{"compound": "Al₂PAs", "space_group": "R3m, no. 160", "method": "GGA-PBEsol", "volume per atom [Å^3/atom]": 21.7}
{"compound": "Al₃As₂Sb", "space_group": "P3m1, no. 156", "system": "ε_biax = -1% in the (0001) plane", "method": "PBE0@PBE", "calculated direct band gap [eV]": 1.805}
{"compound": "HfTiSi₄", "space_group": "Amm2, no. 38", "system": "ε_biax = -3% in the (001) plane", "method": "PW91", "density of states N(E) averaged over approximately EF ± 0.2 eV [states/eV per atom]": 0.238, "E_strain [meV atom⁻¹]": 27.51, "mean biaxial stress (tension positive) [GPa]": -10.04}
{"compound": "GeBiSbS₄", "system": "free-standing 2D crystal", "method": "r²SCAN", "remark": "doubtful", "E_vac − E_CBM [eV]": 6.00}
{"compound": "GeSi₂O₆", "space_group": "C222, no. 21", "method": "GGA-PBEsol", "a-axis length [Å]": 5.172, "b [Å]": 9.084, "cell length c [Å]": 5.695, "ρ [g/cm³]": 2.790, "average nearest-neighbor distance [Å]": 1.640, "d_min(Si–first shell) [Å]": 1.623}
{"compound": "Zn2SeTe", "space_group": "P3m1", "method": "r²SCAN", "lowest ω_opt(Γ) (< 0 if imaginary) [cm^-1]": 47.98}
{"compound": "AuTl₃", "space_group": "Pm-3n, no. 223", "method": "GGA-PBEsol", "volume per atom [Å^3/atom]": 25.5}
{"compound": "Ag2Bi", "space_group": "R-3m", "method": "PET-OMAD-S (machine-learned potential)", "volume per atom [Å^3/atom]": 21.5}
{"compound": "rutile titanium(IV) oxide", "system": "ε_biax = -0.75% in the (100) plane", "method": "rigid-ion Morse (force field)", "E_strain [meV atom⁻¹]": 1.545, "mean biaxial stress (tension positive) [GPa]": -3.175}
{"compound": "orthorhombic platinum monosilicide", "space_group": "Pnma, no. 62", "system": "ε_biax = +2% in the (100) plane", "method": "GGA-PBEsol", "density of states N(E) averaged over approximately EF ± 0.2 eV [states/eV per atom]": 0.239, "E_strain [meV atom⁻¹]": 10.93, "mean biaxial stress (tension positive) [GPa]": 5.984}
{"compound": "SnWSe₄", "space_group": "P2/m, no. 10", "method": "r²SCAN", "remark": "doubtful: it includes the strain energy of another functional's geometry", "formation enthalpy [eV/atom]": -0.32}
{"compound": "NbSe₂ (niobium(IV) selenide)", "system": "free-standing 2D crystal, biaxial strain ε∥ = +0.75%", "method": "r²SCAN", "work function Φ [eV]": 5.73}
{"compound": "In₂AlN₃", "space_group": "Immm, no. 71", "method": "r²SCAN", "volume per atom [Å^3/atom]": 11.3}
{"compound": "Nb₃WPd₄Si₄", "space_group": "Pm, no. 6", "method": "GGA-PBE", "density of states N(E) averaged over approximately EF ± 0.4 eV [states/eV per atom]": 0.530}
{"compound": "LiTi₃S₆", "space_group": "P-3m1, no. 164", "method": "GFN1-xTB (tight binding)", "remark": "doubtful: it relaxed to a cell whose proportions differ from the given one's by over 8%", "volume per atom [Å^3/atom]": 16.0}
{"compound": "zincblende aluminum monophosphide", "method": "GGA-PBEsol", "volume per atom [Å^3/atom]": 20.5}
{"compound": "Ga5AlP6", "space_group": "P3m1", "system": "-0.5% biaxial strain in the (0001) plane", "method": "HSE06@PBE", "calculated direct band gap [eV]": 2.233}
{"compound": "AlGa₃O₆", "space_group": "R3, no. 146", "system": "ε_biax = +3% in the (0001) plane", "method": "GGA-PBE", "remark": "without LO-TO splitting", "highest-frequency Γ mode without LO–TO splitting [cm^-1]": 623}
{"compound": "stishovite (silicon(IV) oxide)", "space_group": "P4₂/mnm, no. 136", "method": "r²SCAN", "volume per atom [Å^3/atom]": 7.8, "expt.": "volume 7.79 Å³/atom (diffraction)"}
{"compound": "Mg₁₀ZnAs", "space_group": "Amm2, no. 38", "method": "GGA-PBEsol", "ρ [g/cm³]": 2.537, "average nearest-neighbor distance [Å]": 2.990, "a-axis length [Å]": 10.04, "b [Å]": 3.177, "cell length c [Å]": 15.73, "average distance from the Zn site to its 12 nearest neighbors [Å]": 3.035}
{"compound": "MgCd", "space_group": "P3m1, no. 156", "system": "(0001) in-plane biaxial strain of +4.5%, no out-of-plane cell relaxation", "method": "GGA-PBE", "remark": "doubtful", "E_strain [meV atom⁻¹]": 20.64}
{"compound": "TaNbO₅", "space_group": "I4mm, no. 107", "method": "GGA-PBEsol", "volume per atom [Å^3/atom]": 18.8}
{"compound": "spinel nickel orthogermanate", "system": "ε_biax = +1.5% in the (001) plane", "method": "rigid-ion Morse (force field)", "volume per atom [Å^3/atom]": 10.3}
{"compound": "InBiSb4Se6Te3", "system": "sheet, +4.8% biaxial strain in its plane", "method": "GGA-PBEsol", "remark": "doubtful", "ionization potential (IP) [eV]": 5.61}